{"formula": "Bi3InTe4", "sg": "I4/mmm", "xc": "r2SCAN+rVV10", "bulk resistivity times mean free path along the axis where the product is largest [×10⁻¹⁶ Ω m²]": 16.7}
{"formula": "KAgTe", "sg": "P63/mmc", "xc": "r2SCAN+rVV10", "distance between the nearest silver and tellurium atoms [Å]": 2.76, "distance between the nearest potassium and silver atoms [Å]": 3.61}
{"formula": "AgPt9Fe2", "sg": "No. 123", "xc": "r2SCAN meta-GGA", "saturation magnetization [T]": 0.63, "spin polarization at the Fermi level [%]": -4}
{"formula": "Sn2Ga", "sg": "No. 12", "xc": "r2SCAN meta-GGA", "spectral width of the indefinite-permittivity range [eV]": 0.00, "average interband ε₂ between 800 and 2500 nm": 57}
{"formula": "Li2AgNpO6", "sg": "C2/m", "xc": "r2SCAN meta-GGA", "remark": "Its Ag is formally divalent, but has no moment here. Opposed spins weren't tried, and may lie lower and have a far wider gap, so this state and its values may be false", "electron DOS effective mass [m0]": 2.8, "N_c at 300 K [cm^-3]": 1.2e+20, "energy of the next conduction band above the lowest one [eV]": 0.43, "effective mass (holes) [m0]": 1.8, "m_dh* [m0]": 3.3, "effective density of states in the valence band at 300 K [cm^-3]": 1.5e+20}
{"formula": "MgIn2Ga3", "sg": "C2/c", "xc": "r2SCAN meta-GGA", "reflectance (λ = 450 nm) [%]": 88, "reflectance (λ = 550 nm) [%]": 87, "reflectance (λ = 633 nm) [%]": 86, "reflectance (λ = 650 nm) [%]": 86}
{"formula": "In2Ba3O6", "sg": "No. 139", "xc": "GW (G0W0 from r2SCAN)", "calculated bandgap energy [eV]": 2.51, "experiment": "band gap 2.8 eV (tetragonal, powder)"}
{"formula": "C2H7O8PSr", "sg": "No. 14", "xc": "r2SCAN+rVV10", "calculated direct gap E_g^dir [eV]": 5.72}
{"formula": "Nb2BaXe5F22", "sg": "No. 69", "xc": "r2SCAN meta-GGA", "remark": "elastically unstable", "44 component of the elastic stiffness tensor in Voigt notation [GPa]": 8.7, "55 component of the elastic stiffness tensor in Voigt notation [GPa]": 10.8, "66 component of the elastic stiffness tensor in Voigt notation [GPa]": -0.8}
{"formula": "AcBa3S4", "sg": "No. 65", "xc": "r2SCAN+rVV10", "E_form [eV per atom]": -2.42}
{"formula": "Chevrel Mo6MgS8", "xc": "r2SCAN meta-GGA", "average partial charge on magnesium by Bader partitioning [e]": 1.70, "average partial charge on molybdenum by Bader partitioning [e]": 1.02, "average partial charge on sulfur by Bader partitioning [e]": -0.98}
{"formula": "Ga3LaSr", "sg": "No. 63", "xc": "r2SCAN meta-GGA", "Sr 4d partial density of states at the Fermi level per eV per Sr atom": 0.46, "La 5d partial density of states at the Fermi level per eV per La atom": 0.88, "La 4f partial density of states at the Fermi level per eV per La atom": 0.065, "Ga 4s partial density of states at the Fermi level per eV per Ga atom": 0.010, "Ga 4p partial density of states at the Fermi level per eV per Ga atom": 0.35}